DFT results

Ag2MgSiS4 (#111) was studied in r²SCAN, where its density equals 3.794 g/cm3, its average nearest-neighbor distance equals 2.285 Å, its unit cell dimension a equals 5.438 Å, its length of lattice vector c equals 5.867 Å and its mean distance between the silicon site and the 4 closest atoms equals 2.142 Å.
Within HSE06, cubic perovskite ZrBaO3 (+2% uniaxial strain along [001]) is found to have a calculated VBM–CBM gap of 4.57 eV. As measured, unstrained ZrBaO3 (cubic perovskite, Pm-3m) has a band gap of 4.8 eV (powder, UV-visible spectroscopy).